First-principles data

Compound  Space group  Case  expt.  Method  Remark  Computed band-gap energy [eV]
BeZn3Hg2S5Se  Cm  -  -  hybrid DFT (HSE06)  -  1.69
MgYScNi2  I-4m2  in the unit cell of MgYScPt2  -  AM05  -  0.00
CdZnPb2As4  I-4  in the unit cell of MgZnPb2As4  -  hybrid DFT (HSE06)  -  0.00
K5AuIBr3  Cm  -  -  hybrid DFT (HSE06)  -  3.97
NiAlGe  F-43m  uniaxial [110] strain of +0.8%  -  WC  -  0.00
Ag5BrI4  I4/mmm  under biaxial strain of +2% in the (110) plane  -  DSH+SOC  -  2.28
Sr2H2O2ClBr  P3m1  -  -  hybrid DFT (HSE06)  -  5.75
CdHgS2  P-4m2  at p = 4 GPa  -  hybrid DFT (HSE06)  -  1.26
B7N5P2  I-4m2  -  -  CAM-B3LYP  doubtful: the k-mesh, or the interpolation on it, may be too coarse  6.98
RbNaPH  P3m1  -  -  DFT-PBEsol  -  1.09
scandium monosulfide (ScS)  P-6m2  -  ScS (Fm-3m): band gap = 0 eV (metallic, no gap)  HSE12+SOC  -  0.00
Mg5CdSe6  P31m  -  -  hybrid DFT (HSE06)  -  3.28
Ca2CdSe3  Immm  -  -  AM05  -  0.38
D1a WNi4  -  uniaxial [110] strain of +2.4%  -  DFT-PBEsol  -  0.00
Cs3RbLi2P2  Pm  uniaxial [100] strain of +1.5%  -  TASK  -  2.69
In3BAs4  Pmm2  -  -  r2SCAN+SOC  doubtful: the gap is so narrow that the bands may be crossed or inverted  0.03
Si5Ge3Sn2  R3m  -  -  hybrid DFT (HSE06)  doubtful  0.24
RbK2H2F  I4/mmm  under biaxial strain of -0.75% in the (001) plane  -  hybrid DFT (HSE06)  -  4.88
Mg2CdZnSe4  P-4m2  -  -  hybrid DFT (HSE06)  -  2.63
LaScPt2Zn  I-4m2  +1.5% biaxial strain in the (001) plane  -  WC  -  0.00
Sc2Ag4Cu2B  I4/mmm  -  -  DFT-PBEsol  -  0.00
KNO2  Imm2  -  -  Hartree-Fock  -  13.96
Ga4S4TeSe  Imm2  -  -  hybrid DFT (HSE06)  -  3.05
Mg2SeTe  P4/mmm  [100]–[001] shear strain: +1.12%  -  hybrid DFT (HSE06)  -  1.38
TaHfW3  I4mm  -  -  r2SCAN+rVV10  -  0.00
CdHgSTe  Pmm2  -  -  PBEsol+D3(BJ)  -  0.00
SrCaF4  I41/amd  -  -  r2SCANh  -  8.79
AgCuIn2Te4  I-4  -  -  PBE0  -  1.61
TaRu  P4/nmm  in the unit cell of VRu  -  DFT (LDA)  -  0.00
PbAu2ZnGa  P3m1  -  -  hybrid DFT (HSE06)  -  0.00
SiC  P-6m2  +1% uniaxial strain along [11-20], other dimensions held  unstrained SiC (4H, P63mc): band gap = 3.2 eV (indirect)  hybrid DFT (HSE06)  -  2.55
CrGa2  P6/mmm  -  -  hybrid DFT (HSE06)  -  0.00